Computed values

[MACE-MPA-0+D3(BJ) (machine-learned potential)] C4SiSn3 (P-43m, #215): VRH shear modulus G = 65.90 GPa, VRH Young's modulus = 175.3 GPa, highest zone-center phonon frequency of the computed cell = 641.7 cm⁻¹, ΔH_mix relative to SiC (F-43m) and SnC (F-43m) = 21.14 meV per atom, Hill-averaged Poisson ratio = 0.330, estimated Vickers hardness (empirical correlation) = 9.951 GPa
[MACE-MPA-0 (machine-learned potential)] Co3Pd2 (I4/mmm): VRH shear modulus G = 84.58 GPa, VRH Young's modulus = 218.2 GPa, c11 = 303.5 GPa, c12 = 66.23 GPa, c13 = 144.2 GPa, c33 = 242.8 GPa
[PET-OMat-S (machine-learned potential)] V2W3 (C2/m, #12): VRH shear modulus G = 83.19 GPa, VRH Young's modulus = 224.3 GPa
[PET-OMat-S (machine-learned potential)] Br4Cl4Li6V (I4/mmm, #139): VRH shear modulus G = 15.54 GPa, VRH Young's modulus = 38.32 GPa, highest zone-center phonon frequency of the computed cell = 395.8 cm⁻¹, Hill-averaged Poisson ratio = 0.233, polycrystalline longitudinal elastic wave velocity v_l = 3.859 km/s, transverse sound velocity v_t of the polycrystalline aggregate = 2.277 km/s
[PBEsol] SnGe2SeTe2 (Cm): VRH shear modulus G = 27.18 GPa, VRH Young's modulus = 67.05 GPa, Hill-averaged Poisson ratio = 0.234, polycrystalline longitudinal elastic wave velocity v_l = 3.521 km/s, transverse sound velocity v_t of the polycrystalline aggregate = 2.076 km/s, θ_D^el = 230.4 K
[PET-OMAD-S (machine-learned potential)] C2MoSi (P63mc, #186): VRH shear modulus G = 75.70 GPa, VRH Young's modulus = 202.9 GPa, c11 = 318.1 GPa, c12 = 139.3 GPa, c13 = 142.8 GPa, c33 = 436.3 GPa
[PBEsol] Ge3SiSn2 (Cm, #8) (remark: doubtful): VRH shear modulus G = 37.14 GPa, VRH Young's modulus = 92.56 GPa, Hill-averaged Poisson ratio = 0.246, estimated Vickers hardness (empirical correlation) = 5.608 GPa, polycrystalline longitudinal elastic wave velocity v_l = 4.633 km/s, transverse sound velocity v_t of the polycrystalline aggregate = 2.688 km/s
[PBEsol] zincblende mercury telluride (remark: doubtful): VRH shear modulus G = 11.49 GPa, VRH Young's modulus = 31.59 GPa, c11 = 50.21 GPa, c12 = 37.95 GPa, c44 = 17.47 GPa, Hill-averaged Poisson ratio = 0.375 [experiment: shear modulus 14.7 GPa, Young's modulus 39.4 GPa (290 K, Hill average from single-crystal stiffnesses), C11 54.8 GPa (zincblende, 290 K), C12 38.1 GPa (zincblende, 290 K), C44 20.4 GPa (single crystal, 290 K), Poisson's ratio 0.344 (isotropic average of measured elastic constants)]
[PET-OMAD-S (machine-learned potential)] Ta6AsP5 (P-62m): VRH shear modulus G = 111.7 GPa, VRH Young's modulus = 280.7 GPa, highest zone-center phonon frequency of the computed cell = 387.9 cm⁻¹, ΔH_mix relative to TaAs (P63/mmc) and TaP (P63/mmc) = 1.524 meV per atom
[PET-OMat-S (machine-learned potential)] CsKNaAlH6 (F-43m): VRH shear modulus G = 16.90 GPa, VRH Young's modulus = 41.62 GPa, highest zone-center phonon frequency of the computed cell = 1443 cm⁻¹, ΔH_mix relative to Cs2NaAlH6 (Fm-3m) and K2NaAlH6 (Fm-3m) = 9.383 meV per atom, Hill-averaged Poisson ratio = 0.231, polycrystalline longitudinal elastic wave velocity v_l = 4.361 km/s
[PBE+D3(BJ)] AgLi4Na3S4 (P-43m, #215): VRH shear modulus G = 15.22 GPa, VRH Young's modulus = 40.75 GPa, highest zone-center phonon frequency of the computed cell = 360.5 cm⁻¹, ΔH_mix relative to NaLiS (F-43m) and AgLiS (F-43m) = 5.234 meV per atom, Hill-averaged Poisson ratio = 0.338, polycrystalline longitudinal elastic wave velocity v_l = 4.966 km/s
[rigid-ion Morse (force field)] O6SiSnZn2 (R3, #146): VRH shear modulus G = 67.83 GPa, VRH Young's modulus = 178.2 GPa, highest zone-center phonon frequency of the computed cell = 834.5 cm⁻¹, ΔH_mix relative to ZnSnO3 (R-3) and ZnSiO3 (R-3) = 32.80 meV per atom, Hill-averaged Poisson ratio = 0.313, polycrystalline longitudinal elastic wave velocity v_l = 6.383 km/s
[PET-MAD-S 1.6 (machine-learned potential)] AlAs6In4Sc (P3m1, #156): VRH shear modulus G = 19.29 GPa, VRH Young's modulus = 52.19 GPa, c11 = 91.49 GPa, c12 = 43.94 GPa, c13 = 38.13 GPa, c33 = 108.1 GPa
[r2SCAN] AlN2Sc (P4/mmm, #123): VRH shear modulus G = 183.9 GPa, VRH Young's modulus = 436.4 GPa, ΔH_mix relative to ScN (Fm-3m) and AlN (Fm-3m) = 221.2 meV per atom, Hill-averaged Poisson ratio = 0.186, polycrystalline longitudinal elastic wave velocity v_l = 10.75 km/s, transverse sound velocity v_t of the polycrystalline aggregate = 6.675 km/s
[MACE-MPA-0 (machine-learned potential)] In2ScN3 (Cmc21): VRH shear modulus G = 45.83 GPa, VRH Young's modulus = 121.1 GPa, highest zone-center phonon frequency of the computed cell = 595.0 cm⁻¹, Hill-averaged Poisson ratio = 0.322, polycrystalline longitudinal elastic wave velocity v_l = 5.564 km/s, transverse sound velocity v_t of the polycrystalline aggregate = 2.854 km/s
[SevenNet-0+D3(BJ) (machine-learned potential)] CdHgTe2 (Cm, #8): VRH shear modulus G = 8.03 GPa, VRH Young's modulus = 22.59 GPa, Hill-averaged Poisson ratio = 0.406, polycrystalline longitudinal elastic wave velocity v_l = 2.752 km/s, transverse sound velocity v_t of the polycrystalline aggregate = 1.092 km/s, θ_D^el = 112.6 K
[PET-OMAD-S (machine-learned potential)] AsBi4Sb3 (R3m, #160): VRH shear modulus G = 21.26 GPa, VRH Young's modulus = 54.18 GPa, c11 = 78.06 GPa, c12 = 27.32 GPa, c13 = 27.46 GPa, c33 = 48.52 GPa
[SevenNet-0 (machine-learned potential)] GeHg4Se8Ti (C2, #5): VRH shear modulus G = 9.19 GPa, VRH Young's modulus = 23.76 GPa, highest zone-center phonon frequency of the computed cell = 309.8 cm⁻¹, ΔH_mix relative to Hg2GeSe4 (I-4) and Hg2TiSe4 (I-4) = -1.476 meV per atom, Hill-averaged Poisson ratio = 0.292, polycrystalline longitudinal elastic wave velocity v_l = 2.216 km/s
[PET-OMat-S (machine-learned potential)] IrSi2Ti (Pmn21, #31): VRH shear modulus G = 34.17 GPa, VRH Young's modulus = 96.22 GPa
[PET-MAD-S 1.6 (machine-learned potential)] tantalum phosphide (I41md, #109): VRH shear modulus G = 98.33 GPa, VRH Young's modulus = 247.2 GPa, Hill-averaged Poisson ratio = 0.257, polycrystalline longitudinal elastic wave velocity v_l = 5.175 km/s, transverse sound velocity v_t of the polycrystalline aggregate = 2.960 km/s, θ_D^el = 391.2 K
[MACE-MPA-0 (machine-learned potential)] CaMg4Sr (P63mc, #186): VRH shear modulus G = 17.01 GPa, VRH Young's modulus = 42.38 GPa, highest zone-center phonon frequency of the computed cell = 239.3 cm⁻¹, ΔH_mix relative to CaMg2 (P63/mmc) and SrMg2 (P63/mmc) = 0.106 meV per atom, Hill-averaged Poisson ratio = 0.246, polycrystalline longitudinal elastic wave velocity v_l = 4.921 km/s
[PET-OMAD-S+D3(BJ) (machine-learned potential)] BiSb5Se3Te6 (Cm): VRH shear modulus G = 20.55 GPa, VRH Young's modulus = 53.79 GPa
[PBEsol] lutetium oxide (R-3c, #167): VRH shear modulus G = 72.73 GPa, VRH Young's modulus = 189.7 GPa, c11 = 289.6 GPa, c12 = 142.8 GPa, c13 = 105.2 GPa, c33 = 205.1 GPa [experiment: Lu2O3 (Ia-3): Young's modulus 204 GPa (powder, sonic resonance); Lu2O3 (Mn2O3 type, Ia-3): shear modulus 69.31 GPa (polycrystal, 293 K, 96% dense, resonance)]
[PET-MAD-S 1.6 (machine-learned potential)] GeMoSi (Fdd2, #43): VRH shear modulus G = 126.5 GPa, VRH Young's modulus = 304.3 GPa, Hill-averaged Poisson ratio = 0.203, polycrystalline longitudinal elastic wave velocity v_l = 6.632 km/s, transverse sound velocity v_t of the polycrystalline aggregate = 4.049 km/s, θ_D^el = 550.9 K